First-principles data

crystal & symmetry & system & experiment & theory & remark & ω$_{max}$(Γ) [cm⁻¹] \\
\hline
hexagonal LaInO$_3$ (lanthanum indium oxide) & P6$_3$/mmc & - & - & r2SCAN+D3(BJ) & without LO-TO splitting & 642 \\
orthorhombic Au$_2$SiTe$_3$ & Cmc2$_1$ & - & - & MACE-MPA-0+D3(BJ) (machine-learned potential) & without LO-TO splitting & 333 \\
beta-As2Te3 & R-3m & +1.6% biaxial strain in the (0001) plane & unstrained As2Te3 (R-3m): highest zone-centre phonon = 198.3 cm⁻¹ (powder, 295 K, Raman scattering) & PET-OMAD-S+D3(BJ) (machine-learned potential) & without LO-TO splitting & 187 \\
rhombohedral KSr$_2$O$_6$I & R$\bar{3}$ & - & - & SevenNet-l3i5 (machine-learned potential) & without LO-TO splitting & 661 \\
tetragonal ordered In$_{0.75}$Al$_{0.25}$P & I$\bar{4}$2m & - & - & DFT-r2SCAN & without LO-TO splitting & 416 \\
cubic RbLiSeO$_4$ & F$\bar{4}$3m & - & - & MACE-MPA-0+D3(BJ) (machine-learned potential) & without LO-TO splitting & 878 \\
SbAsTeSe2 & Cm & - & - & r2SCAN+D3(BJ) & without LO-TO splitting & 239 \\
orthorhombic Na$_4$InI$_5$ & Immm & - & - & DFT-HSE06 & without LO-TO splitting & 151 \\
rhombohedral InGa$_5$BAs$_7$ & R3m & uniaxial strain ∥ [0001]: -3% & - & DFT-PBEsol & without LO-TO splitting & 641 \\
B4P2AsSb & P-4m2 & - & - & PET-OMAD-S (machine-learned potential) & without LO-TO splitting & 732 \\
9R-barium metasilicate & - & biaxially strained by +2.4% in the (11$\bar{2}$0) plane, cell otherwise fixed & - & DFT-r2SCAN & without LO-TO splitting & 762 \\
chalcopyrite CuTlSe$_2$ & - & - & - & DFT-PBEsol & without LO-TO splitting & 203 \\
monoclinic ZrO2 & P21/c & at 5 GPa & ZrO2 (monoclinic, P21/c) at ambient pressure: highest zone-centre phonon = 753 cm⁻¹ (powder, Raman spectroscopy) & DFT-r2SCAN & without LO-TO splitting & 754 \\
hexagonal BaTiAs$_2$ & P6$_3$/mmc & in the unit cell of BaHfAs$_2$ & - & PET-OMat-S (machine-learned potential) & without LO-TO splitting & 219 \\
monoclinic BaCaAg$_4$S$_4$ & C2/m & - & - & DFT-HSE06 & without LO-TO splitting & 271 \\
orthorhombic Mn$_2$Fe$_3$ & Fmmm & under an applied pressure of 12 GPa & - & DFT-PBEsol & without LO-TO splitting & 346 \\